formula & space group & system & theory & remark & result & expt. \\
\hline
tetragonal NaBiTi$_2$O$_6$ & P4mm & - & r²SCAN & - & shear modulus (Hill average) 34.31 GPa; Young's modulus (Hill average) 89.08 GPa; energy relative to the R3 structure 1.26 meV/atom; Poisson's ratio (Hill average) 0.298 & - \\
trigonal SnSi$_5$C$_6$ & P3m1 & - & PET-MAD-S 1.6 (machine-learned potential) & - & shear modulus (Hill average) 151.1 GPa; Young's modulus (Hill average) 360.9 GPa; elastic constant C11 417.9 GPa; elastic constant C12 106.8 GPa; elastic constant C13 59.83 GPa; elastic constant C33 479.6 GPa & - \\
orthorhombic Sr$_2$YInTe$_5$ & Cmc2$_1$ & - & PET-OMAD-S (machine-learned potential) & - & shear modulus (Hill average) 17.78 GPa; Young's modulus (Hill average) 45.30 GPa; Poisson's ratio (Hill average) 0.274; longitudinal speed of sound in a polycrystal 3.160 km/s; transverse speed of sound in a polycrystal 1.763 km/s; elastic Debye temperature 182.6 K & - \\
cubic perovskite BaZrO$_3$ & - & - & GGA-PBEsol & - & shear modulus (Hill average) 98.26 GPa; Young's modulus (Hill average) 245.6 GPa; Poisson's ratio (Hill average) 0.249; longitudinal speed of sound in a polycrystal 6.849 km/s; transverse speed of sound in a polycrystal 3.957 km/s & shear modulus = 97.2 GPa (polycrystal, 96% dense, 298 K), Young's modulus = 240.5 GPa (polycrystal, 96% dense, 298 K), Poisson's ratio = 0.31 \\
CsRbHfI6 & F-43m & - & PET-OMat-S (machine-learned potential) & - & shear modulus (Hill average) 4.29 GPa; Young's modulus (Hill average) 10.76 GPa; elastic constant C11 11.33 GPa; elastic constant C12 5.25 GPa; elastic constant C44 5.41 GPa & - \\
hexagonal LiRuN & P6$_3$mc & - & TPSS & - & shear modulus (Hill average) 30.75 GPa; Young's modulus (Hill average) 83.81 GPa; elastic constant C11 255.2 GPa; elastic constant C12 201.3 GPa; elastic constant C13 37.30 GPa & - \\
tetragonal RbMgBi & P4/nmm & - & PET-OMAD-S (machine-learned potential) & - & shear modulus (Hill average) 11.14 GPa; Young's modulus (Hill average) 27.69 GPa; elastic constant C11 38.34 GPa; elastic constant C12 8.91 GPa; elastic constant C13 10.71 GPa; elastic constant C33 25.98 GPa & - \\
Sr2NbPbO6 & P4/mmm & - & MACE-MPA-0 (machine-learned potential) & - & shear modulus (Hill average) 51.52 GPa; Young's modulus (Hill average) 134.4 GPa; elastic constant C11 176.9 GPa; elastic constant C12 100.2 GPa; elastic constant C13 58.41 GPa; elastic constant C33 242.8 GPa & - \\
wurtzite AlP & P6$_3$mc & - & PET-MAD-S 1.6 (machine-learned potential) & - & shear modulus (Hill average) 48.27 GPa; Young's modulus (Hill average) 121.0 GPa; elastic constant C11 152.3 GPa; elastic constant C12 54.32 GPa; elastic constant C13 36.70 GPa; elastic constant C33 175.6 GPa & - \\
half-Heusler LiZnN & - & - & PBEsol+D3 & - & shear modulus (Hill average) 80.85 GPa; Young's modulus (Hill average) 192.8 GPa; elastic constant C11 262.1 GPa; elastic constant C12 25.82 GPa; elastic constant C44 62.46 GPa & - \\
cubic YGa$_3$ & Pm$\bar{3}$m & same cell size and shape as YAl$_3$ & PET-OMat-S (machine-learned potential) & - & shear modulus (Hill average) 34.74 GPa; Young's modulus (Hill average) 88.41 GPa; elastic constant C11 113.3 GPa; elastic constant C12 40.49 GPa; elastic constant C44 33.65 GPa; Poisson's ratio (Hill average) 0.273 & - \\
zinc-blende GaN & - & - & GFN1-xTB (tight binding) & - & shear modulus (Hill average) 54.43 GPa; Young's modulus (Hill average) 137.6 GPa; elastic constant C11 147.3 GPa; elastic constant C12 72.25 GPa; elastic constant C44 69.85 GPa; Poisson's ratio (Hill average) 0.264 & C11 = 285 GPa (4.7 K, picosecond acoustics); GaN (F-43m): Young's modulus = 293 GPa (film, Berkovich nanoindentation), C12 = 149 GPa (film, 515 nm, 295 K, surface Brillouin scattering), C44 = 157.7 GPa (film, 515 nm, 295 K, surface Brillouin scattering); GaN (P63mc): shear modulus = 118 GPa, Poisson's ratio = 0.18 (single crystal, 298 K) \\
t-Se & - & - & GGA-PBE & doubtful: it relaxed to a cell whose proportions differ from the given one's by over 8% & shear modulus (Hill average) 6.42 GPa; Young's modulus (Hill average) 15.72 GPa; elastic constant C11 7.67 GPa; elastic constant C12 2.53 GPa; elastic constant C13 9.34 GPa & shear modulus = 6.6 GPa (trigonal gray, polycrystal), Young's modulus = 24 GPa, C11 = 18.7 GPa (hexagonal, single crystal, 300 K), C12 = 6.6 GPa (single crystal), C13 = 26.2 GPa (hexagonal, single crystal, 300 K) \\
tetragonal ordered MgTe$_{0.5}$S$_{0.5}$ & P4/mmm & - & GGA-PBE & - & shear modulus (Hill average) 37.28 GPa; Young's modulus (Hill average) 91.65 GPa; elastic constant C11 107.9 GPa; elastic constant C12 29.36 GPa; elastic constant C13 30.59 GPa & - \\
MgCo2O3 & Imm2 & - & rigid-ion Morse (force field) & not the ground state & shear modulus (Hill average) 31.99 GPa; Young's modulus (Hill average) 88.08 GPa; Poisson's ratio (Hill average) 0.377; longitudinal speed of sound in a polycrystal 6.086 km/s; transverse speed of sound in a polycrystal 2.706 km/s; elastic Debye temperature 396.6 K & - \\
CuAl3 & Pm-3m & - & EAM (force field) & - & shear modulus (Hill average) 75.33 GPa; Young's modulus (Hill average) 198.9 GPa; energy relative to the C2/m structure -26.85 meV/atom; Poisson's ratio (Hill average) 0.320; longitudinal speed of sound in a polycrystal 8.071 km/s; transverse speed of sound in a polycrystal 4.150 km/s & - \\
cubic ordered In$_{0.75}$Ga$_{0.25}$P & P$\bar{4}$3m & - & GGA-PBE & - & shear modulus (Hill average) 34.89 GPa; Young's modulus (Hill average) 88.37 GPa; elastic constant C11 94.32 GPa; elastic constant C12 47.43 GPa; elastic constant C44 45.54 GPa & - \\
tetragonal B$_2$NP & P$\bar{4}$m2 & - & MACE-MPA-0 (machine-learned potential) & doubtful: it relaxed to a cell whose proportions differ from the given one's by over 8% & shear modulus (Hill average) 90.52 GPa; Young's modulus (Hill average) 230.2 GPa; elastic constant C11 244.9 GPa; elastic constant C12 58.36 GPa; elastic constant C13 177.3 GPa; elastic constant C33 378.7 GPa & - \\
tetragonal Mn$_2$GaAlSn$_2$ & P4mm & - & MACE-MPA-0 (machine-learned potential) & - & shear modulus (Hill average) 39.10 GPa; Young's modulus (Hill average) 97.97 GPa; elastic constant C11 116.9 GPa; elastic constant C12 24.55 GPa; elastic constant C13 45.15 GPa; elastic constant C33 138.8 GPa & - \\
orthorhombic Ag$_5$CdGe$_2$ & Pmm2 & - & PET-OMAD-S (machine-learned potential) & - & shear modulus (Hill average) 16.08 GPa; Young's modulus (Hill average) 45.69 GPa & - \\
trigonal TiAlN$_2$ & P3m1 & - & MACE-MPA-0 (machine-learned potential) & - & shear modulus (Hill average) 70.16 GPa; Young's modulus (Hill average) 185.9 GPa; elastic constant C11 309.2 GPa; elastic constant C12 126.0 GPa; elastic constant C13 141.6 GPa; elastic constant C33 195.5 GPa & Ti0.5Al0.5N (alloy): Young's modulus = 450 GPa (film, approximate, sputtered coating, residual stress -1.5 GPa) \\
SnSiO4 & Cmmm & - & LDA & - & shear modulus (Hill average) 133.7 GPa; Young's modulus (Hill average) 342.7 GPa; Poisson's ratio (Hill average) 0.282; longitudinal speed of sound in a polycrystal 8.592 km/s; transverse speed of sound in a polycrystal 4.736 km/s & - \\
AlInN2 & R-3m & on the lattice of ScInN2 & GGA-PBEsol & - & shear modulus (Hill average) 42.83 GPa; Young's modulus (Hill average) 114.1 GPa; elastic constant C11 186.6 GPa; elastic constant C12 115.7 GPa; elastic constant C13 23.46 GPa & - \\
monoclinic In$_2$SbBr & Cm & - & PBE+D3(BJ) & - & shear modulus (Hill average) 8.21 GPa; Young's modulus (Hill average) 20.97 GPa; Poisson's ratio (Hill average) 0.277 & - \\